Calculated properties

crystal	space group	functional	mean atomic volume [Å³/atom]	experiment
HgF2	Pnma	DFT (PBE)	15	HgF2 (Fm-3m): volume 14.17 Å³/atom (diffraction)
(C3H3N3)2(I2)	P-1	r²SCAN+D4	15	-
Sc2NbNi2C5	I4/mmm	r2SCAN meta-GGA	10	-
MnReF6	R-3	r²SCAN+U	14	-
CuMnVO4	Imma	r2SCAN meta-GGA	11	CuMnVO4 (Cmcm): volume 11.67 Å³/atom (293 K, diffraction)
RbAu3Te2	P-3m1	r²SCAN+rVV10	32	-
CuFeO(PO4)	C2/c	r²SCAN+U	11	CuFeO(PO4) (Pnma): volume 10.77 Å³/atom (diffraction)
Co2VO5	P-1	DFT (PBE)	9	-
V3SiB4	P-6m2	r2SCAN meta-GGA	9	-
Gd8C3S6	P-31m	DFT (PBE)	22	-
CeSnI6	P-31c	r²SCAN+rVV10	42	-
Zn2TcO4	C222_1	r2SCAN meta-GGA	11	-